First-principles data

Crystal	Space group	System	experiment	Functional	Remark	Result
TiSi2-type titanium digermanide	-	(001) facet, 11.0 Å thick	-	r²SCAN	doubtful: it includes the strain energy of another functional's geometry	surface energy γ 1.7 J/m²
Sb4S3SeTe2	-	neutral Te-on-Sb antisite (site 1 of 4) in a sheet, 20-atom cell	-	PBEsol	doubtful	E_vac − EF 4.5 eV
In2SeS	#156	-	-	HSE06	-	theoretical minimum direct band gap 1.324 eV
TlPbI3 (thallium lead triiodide)	#63	-	volume = 40.81 Å³/atom (diffraction)	r²SCAN	-	average volume per atom 42 Å³/atom
GeSi3O8	#65	Ge_Si⁰ (site 1 of 2), 24-atom cell, chemical potentials of the pure elements	-	SevenNet-0 (machine-learned potential)	-	energy of formation 3.2 eV
TiSiC2	#186	(11-20) facet, 8.0 Å thick	-	HSE06	-	electron affinity (EA) 3.1 eV
B2 AlRu	-	(110) facet, 10.6 Å thick	-	PBEsol	-	E_vac − EF 4.8 eV
In3GaP2As2	#8	(010) facet, 6.2 Å thick	-	PBE	-	ionization energy 5.1 eV
Ge3Si	#186	(10-10) facet, 10.4 Å thick hydrogen-passivated film	-	PBE	-	ionization energy 4.5 eV
beta-gallia	#12	(001) facet, 11.3 Å thick	Ga2O3 (C2/m): electron affinity = 4 eV (approximate)	LDA	-	electron affinity (EA) 6.0 eV
CoAuSe4	#14	-	-	SevenNet-l3i5 (machine-learned potential)	-	K0 79 GPa
Ga4Sb3P	P-43m	-	-	PBEsol	-	mean density of states in a window of roughly ±0.4 eV centred on EF 0.040 states/eV per atom; highest Gamma-point phonon wavenumber of the calculated cell 306.6 cm^-1; excess enthalpy over a mechanical mixture of F-43m GaSb and F-43m GaP 48.41 meV per atom